Simulation summary

cubic CaZrO3 (Pm-3m)
functional: optB88-vdW
cell length a: 4.121 Å
lab value: a = 4.02 Å (diffraction)

FeSi2 (Cmce)
functional: revPBE
cell length a: 9.912 Å
unit cell dimension b: 7.802 Å
cell length c: 7.850 Å
lab value: a = 9.877, b = 7.8, c = 7.832 Å (300 K, neutron powder diffraction, on the paper's own axes)

BaHgSe2 (Pmc21)
functional: vdW-DF2
cell length a: 4.531 Å
unit cell dimension b: 15.598 Å
cell length c: 7.920 Å
lab value: a = 4.358, b = 14.881, c = 7.59 Å (153 K, diffraction, on the paper's own axes)

FeAl2O4 (Fd-3m)
functional: GGA-PBE
cell length a: 8.211 Å
lab value: a = 8.12 Å (H1_1 (spinel type), diffraction)

alpha′-NaV2O5
functional: r2SCAN+rVV10
cell length a: 3.590 Å
unit cell dimension b: 11.222 Å
cell length c: 4.666 Å
lab value: a = 3.611, b = 11.303, c = 4.753 Å (diffraction, on the paper's own axes)

Cs2TlAgBr6 (Fm-3m)
functional: vdW-DF2
cell length a: 11.555 Å
lab value: a = 11.08 Å

Zr2Co (I4/mcm)
functional: r²SCAN
cell length a: 6.307 Å
cell length c: 5.568 Å
lab value: a = 6.366, c = 5.477 Å (tetragonal, X-ray diffraction)

Cd2SnO4 (cadmium stannate) (Pbam)
functional: MS2
cell length a: 5.587 Å
unit cell dimension b: 9.939 Å
cell length c: 3.209 Å
lab value: a = 5.546, b = 9.888, c = 3.193 Å (diffraction, on the paper's own axes)

catangasite (CTGS)
functional: AM05
cell length a: 8.119 Å
cell length c: 4.981 Å
lab value: a = 8.112, c = 4.986 Å (diffraction)

tellurium-I
functional: r2SCAN-L
cell length a: 4.657 Å
cell length c: 5.890 Å
lab value: a = 4.457, c = 5.929 Å (trigonal, 300 K)

LiSn2As2 (R-3m)
functional: r2SCAN+D4
cell length a: 3.987 Å
cell length c: 25.408 Å

hafnium indium carbide MAX phase (P63/mmc)
functional: optB86b-vdW
cell length a: 3.307 Å
cell length c: 14.751 Å
lab value: a = 3.309, c = 14.723 Å (powder)

Tl2TeBr6 (P4/mnc)
functional: r²SCAN
cell length a: 7.407 Å
cell length c: 11.128 Å
lab value: a = 7.468, c = 10.682 Å (diffraction)

B1 zirconium carbide
functional: r2SCAN+D4
cell length a: 4.704 Å
lab value: a = 4.683 Å (NaCl type, 296 K)

L21 Ni2MnSn
functional: optB88-vdW
cell length a: 6.047 Å
lab value: a = 6.048 Å (L2_1 (Heusler))

tetragonal lead titanate
functional: B3LYP
remark: it relaxed far from the starting structure
cell length a: 3.825 Å
cell length c: 4.935 Å
lab value: a = 3.897, c = 4.144 Å (tetragonal)

Na2ZnSn2S6 (Fdd2)
functional: RPBE
cell length a: 13.322 Å
unit cell dimension b: 24.623 Å
cell length c: 7.621 Å
lab value: a = 12.951, b = 23.58, c = 7.285 Å (293 K, diffraction, on the paper's own axes)

sulvanite-type copper niobium selenide
functional: BLYP
cell length a: 5.890 Å
lab value: a = 5.654 Å (powder)

orthorhombic Ruddlesden–Popper La4310 (Cmce)
functional: vdW-DF-cx
cell length a: 5.369 Å
unit cell dimension b: 27.591 Å
cell length c: 5.419 Å
lab value: a = 5.413, b = 27.96, c = 5.462 Å (diffraction, on the paper's own axes)

perovskite neodymium gallate
functional: HSE
cell length a: 5.533 Å
unit cell dimension b: 7.712 Å
cell length c: 5.415 Å
lab value: a = 3.841 Å (perovskite, pseudocubic lattice parameter, on the paper's own axes)

tetragonal yttrium phosphate
functional: revPBE+D3
cell length a: 6.904 Å
cell length c: 6.052 Å
lab value: a = 6.885, c = 5.982 Å

2H-molybdenum diselenide
functional: revPBE+D3
cell length a: 3.252 Å
cell length c: 12.400 Å
lab value: a = 3.289, c = 12.92 Å (2H, powder X-ray diffraction)

monoclinic lanthanum vanadate
functional: GGA-PBEsol
cell length a: 6.661 Å
unit cell dimension b: 7.245 Å
cell length c: 8.324 Å
unit cell parameter beta: 125.54 deg
lab value: b = 7.276, c = 6.717 Å (monoclinic monazite, 300 K, P21/n setting, powder XRD, on the paper's own axes)

HgCl (mercurous chloride) (I4/mmm)
functional: LAK
cell length a: 4.591 Å
cell length c: 11.162 Å
lab value: a = 4.478, c = 10.91 Å (calomel, 299 K, X-ray diffraction)